DFT results

Compound & Space group & Case & Functional & Computed band gap [eV] & measured \\
\hline
C$_7$H$_{10}$Se$_5$ & P1 & - & DFT-r2SCAN & 1.66 & - \\
Tl$_2$PBi & I$\bar{4}$2d & +3% shear deformation between [001] and [110] & DFT-HSE06 & 0.00 & - \\
BaSrPt$_2$Zn$_3$ & Cm & constrained to the BaSrPt$_2$Al$_3$ lattice & HSEsol & 0.00 & - \\
MgZrO3 & P4mm & - & GW (G0W0@PBE) & 3.56 & - \\
KMgBiBr$_6$ & P312 & at 3 GPa & SCAN0 & 5.11 & - \\
FePtAl & P6$_3$/mmc & - & DFT (LDA) & 0.00 & - \\
C6H10F6N2Si & P2/c & at 2 GPa & DD-r²SCANH & 7.44 & - \\
Cu3Au-type Sc$_3$In & - & - & DFT-HSE06 & 0.00 & - \\
Sr$_3$Mg$_2$Ag$_2$Bi$_4$ & P$\bar{3}$m1 & - & SCAN0 & 0.45 & - \\
ordered Mg$_{0.2}$Hg$_{0.8}$S & P6$_3$mc & - & DFT-HSE06 & 0.88 & - \\
ordered Al$_{0.5}$Ga$_{0.5}$S & Cm & - & HSE06+D3 & 2.46 & - \\
VCuIn$_2$ & P4/mmm & - & PBEsol+DMFT & 0.00 & - \\
ordered In$_{0.5}$Ga$_{0.5}$P$_{0.5}$As$_{0.5}$ & Cm & +3% [001] uniaxial strain & DFT (LDA) & 0.00 & - \\
bcc Ar & Im-3m & - & rVV10 & 8.30 & Ar (Fm-3m): band gap 14.2 eV (exciton series limit in absorption and reflection) \\
Mg5PdIn2 & I4/mmm & - & DFT (LDA) & 0.00 & - \\
Y$_2$ZnIn & Amm2 & - & AM05 & 0.00 & - \\
CdPb$_3$S$_2$SeTe & I4mm & - & DFT-HSE06 & 0.00 & - \\
AgZnNbO4 & I-4 & - & r²SCAN50 & 6.97 & - \\
rocksalt InAs & - & - & WC & 0.00 & InAs (sphalerite, F-43m): band gap 0.36 eV (at Γ) \\
CV$_2$ & P$\bar{3}$m1 & -1% (11$\bar{2}$0) biaxial strain & DFT-HSE06 & 0.00 & unstrained VC0.5 (alloy, orthorhombic, Pbcn): band gap 0 eV (a metal, no gap) \\
Ru$_4$CoIr$_7$ & C2 & -2.4% [010] uniaxial strain & DFT-HSE06 & 0.00 & - \\
TiRuSi & Pnma & -1% [010] uniaxial strain & r²SCAN+D3(BJ) & 0.00 & - \\
In4GaP5 & I-4 & - & DFT-r2SCAN & 1.23 & Ga0.2In0.8P (alloy, F-43m): band gap 1.54 eV (single crystal, 300 K, direct, absorption) \\
Ta$_2$WVTe$_8$ & P3m1 & +1.6% equibiaxial strain in (0001), other strain components zero & DFT-HSE06 & 0.00 & - \\